DFT results

Crystal, Symmetry, System, Theory, Result, measured
zinc blende BP, -, -2% [110] uniaxial strain, DFT-HSE06, average volume per atom 11.4 Å³/atom, unstrained BP (F-43m): volume = 11.68 Å³/atom (diffraction)
tetragonal Hg3BeS4, #121, -1% (001) biaxial strain, HISS, lowest optical phonon frequency at Γ (imaginary shown as negative) 36.27 cm-1, -
Ga4AsSb3, R3m, -, MACE-MPA-0 (machine-learned potential), lowest optical phonon frequency at Γ (imaginary shown as negative) 37.09 cm-1, -
trigonal InSbSSe2, #156, -, optPBE-vdW, calculated band gap 0.49 eV, -
MgZn2CdSTe3, Pm, -, PET-MAD-S 1.6+D3(BJ) (machine-learned potential), average volume per atom 28.2 Å³/atom, -
rhombohedral Ge2SeTe, #160, "(0001) plane strained biaxially by +3%, remaining dimensions unchanged", rev-vdW-DF2, energy relative to the unstrained structure 13.89 meV atom⁻¹; mean in-plane stress σ_∥ (positive = tensile) 2.626 GPa, -
orthorhombic Ag2Au2PtPdY2, #21, -, DFT-PBEsol, electronic DOS in a window of about ±0.4 eV centered on the Fermi energy 0.384 states/eV per atom; G_Hill 45.80 GPa; Young's modulus E in the Hill approximation 123.1 GPa; highest zone-center phonon frequency of the computed cell 204.2 cm-1; mixing enthalpy with respect to I-4m2 YPdAuAg and I-4m2 YPtAuAg -1.154 meV atom⁻¹; Poisson's ratio (Voigt–Reuss–Hill average) 0.343, -
cubic K3SeH, #221, -, mBEEF, average volume per atom 28.1 Å³/atom, -
cubic W5V3, #229, -, DFT (LDA), electronic DOS in a window of about ±0.2 eV centered on the Fermi energy 0.498 states/eV per atom, -
monoclinic Sr5BaSPo3Te2, #8, -, DFT-PBEsol, incompressibility 35 GPa, -
monoclinic Al3PAsSb, #8, -, r2SCANh, calculated minimum direct energy gap 1.665 eV, -
rhombohedral ZnMnNiSr, #160, -, r2SCAN+SOC, magnetization M 1.06 μB per atom, -
tetragonal Al2AsSb, #115, -2.4% (001) biaxial strain, DFT-HSE06, calculated minimum direct energy gap 1.366 eV; energy relative to the unstrained structure 9.984 meV atom⁻¹; mean in-plane stress σ_∥ (positive = tensile) -2.704 GPa, -
monoclinic GaScN2, #10, -1.2% (100) biaxial strain, PET-OMAD-S (machine-learned potential), energy relative to the unstrained structure 4.240 meV atom⁻¹; mean in-plane stress σ_∥ (positive = tensile) -5.561 GPa, -
orthorhombic Sn2AuNi2Pd, #65, -, MACE-MPA-0 (machine-learned potential), highest zone-center phonon frequency of the computed cell 218.8 cm-1, -
cubic Zr3Ti, #221, -, MACE-MPA-0 (machine-learned potential), average volume per atom 21.7 Å³/atom, -